Ga4AlN2As3 (R3m) | PET-OMAD-S (machine-learned potential) | volume: 18 Å³/atom
AlPTe3Se (P1) | DSH | theoretical direct gap Eg,dir: 1.438 eV
Mg2CdZnSe4 (R3m), at the lattice parameters of Mg2CdZnS4 | B1WC | theoretical band-gap energy: 2.6 eV
Ta4W (R-3m) | r2SCAN | volume: 18 Å³/atom
HfPtCuIn (F-43m) | PBEsol | volume: 17 Å³/atom
LaYS2 (P4/mmm) | PBEsol | volume: 23 Å³/atom
Co4Al3Ge (P4/mmm), -3% biaxial strain in the (001) plane | BEEF-vdW | mean density of states in a window of roughly ±0.2 eV centred on EF: 0.492 states/eV per atom | near-EF spin polarization: 5.79 % | maximum site-projected spin moment: 0.552 μ_B | strain energy per atom: 17.86 meV/atom | average in-plane stress (tensile positive): -7.857 GPa
TaNb2Al (P4/mmm) | PBEsol | resistivity ρ at 300 K: 28 uOhm cm
Cu2Sb-type MnAlGe (P4/nmm) | HSE06 | theoretical band-gap energy: 0.0 eV; vs experimental value: band gap 0 eV (metallic, no gap)
GaAl2P2As (Imm2) | PET-OMAD-S (machine-learned potential) | ΘD (elastic): 415.6 K
SrSi2 (P63/mmc) | OFR2 | theoretical band-gap energy: 0.0 eV; vs experimental value: SrSi2 (SrSi2 type, P4332): band gap 0.04 eV (thermal gap from carrier density at 180-300 K, Hall carrier density)
Zr2BiSb (R3m), -2.25% uniaxial strain along [0001] | LDA | mean density of states in a window of roughly ±0.2 eV centred on EF: 0.317 states/eV per atom | average Fermi velocity: 2.977 10⁵ m/s
Cs2TiF4Cl2 (C2/m), under an applied pressure of 3 GPa | PBEsol | wavenumber of the lowest-lying optical phonon at the Brillouin zone centre (negative if imaginary): 46.84 cm-1
tetragonal GeP (I4mm) | r2SCAN | volume: 18 Å³/atom; vs experimental value: GeP (C2/m): volume 20.75 Å³/atom (90 K, diffraction)
Sc2AlN3 (Cmcm) | r2SCAN | wavenumber of the lowest-lying optical phonon at the Brillouin zone centre (negative if imaginary): -61.23 cm-1
V3Ta2NbC6 (P-3m1) | PET-OMAD-S (machine-learned potential) | formation enthalpy: -0.6 eV per atom
Ga2AlAs3 (P3m1), on the lattice of Ga2AlP3 | HSE06 | theoretical band-gap energy: 1.8 eV
2H-YCuO2 | PET-OMat-S+D3(BJ) (machine-learned potential) | wavenumber of the lowest-lying optical phonon at the Brillouin zone centre (negative if imaginary): 63.50 cm-1 | average lattice thermal conductivity at room temperature: 16.94 W m⁻¹ K⁻¹ | basal-plane (⊥ c) lattice thermal conductivity at room temperature: 15.24 W m⁻¹ K⁻¹ | lattice thermal conductivity in the c direction at room temperature: 20.32 W m⁻¹ K⁻¹ | Tr(κL)/3 at room temperature with zero isotopic mass variance: 17.08 W m⁻¹ K⁻¹
Ir2CuAl4 (R-3m) | vdW-DF3-opt2 | mean density of states in a window of roughly ±0.2 eV centred on EF: 0.264 states/eV per atom
SrRh3Sn2 (P6mm) | PBEsol | wavenumber of the lowest-lying optical phonon at the Brillouin zone centre (negative if imaginary): 38.48 cm-1
Rh4AlGaSi4 (C2/m) | r2SCAN | formation enthalpy: -0.7 eV per atom
Co4N (Pm-3m), +3% (111) biaxial strain, out-of-plane dimension fixed | r2SCAN | net magnetic moment μ: 1.4 μB per atom
ordered Sr0.5Ca0.5O (P4/mmm), under an applied pressure of 8 GPa | DSH | theoretical direct gap Eg,dir: 6.408 eV
SrPdZnGa (Cm) | PBEsol (remark: doubtful: it relaxed to a cell whose proportions differ from the given one's by over 8%) | mean density of states in a window of roughly ±0.4 eV centred on EF: 0.464 states/eV per atom